Task: estimate the GW (G₀W₀@PBE) result for tetragonal germania.
Answer: calculated electronic band gap 3.63 eV
Experimentally, it has a band gap of 4.68 eV (rutile).

Task: estimate the revTPSS result for Sc3Al2N5 in C2/m.
Answer: calculated electronic band gap 0.44 eV

Q: What does HSE06@PBE give for Ruddlesden-Popper strontium orthostannate in I4/mmm (-1.5% equibiaxial strain in (001))?
A: The calculated electronic band gap is 4.33 eV.
As measured, unstrained Sr2SnO4 (Cmce) has an optical gap of 4.6 eV (roughly, at an unstated temperature, by optical absorption).

Q: What does DFT-r2SCAN give for InBi in P63/mmc?
A: The calculated electronic band gap is 0.00 eV.

Q: What does DFT (LDA) give for matlockite (PbFCl) in P4/nmm (-2.25% biaxial strain in the (001) plane)?
A: The calculated electronic band gap is 3.17 eV.
Experimentally, unstrained PbFCl (P4/nmm) has a band gap of 5.2 eV (single crystal, reflection spectroscopy).

Task: estimate the PBE+D3(BJ) result for rhombohedral MgInAlO4 in R3m (uniaxial strain ∥ [1-100]: +2%, transverse dimensions constant).
Answer: calculated electronic band gap 2.30 eV

Task: estimate the r2SCAN+D3(BJ) result for orthorhombic ordered Sn0.5Ge0.25Si0.25O2 in Cmm2.
Answer: calculated electronic band gap 2.15 eV

Task: estimate the DFT-HSE06 result for trigonal BeCdNBr in P3m1 (at 5 GPa).
Answer: calculated electronic band gap 1.72 eV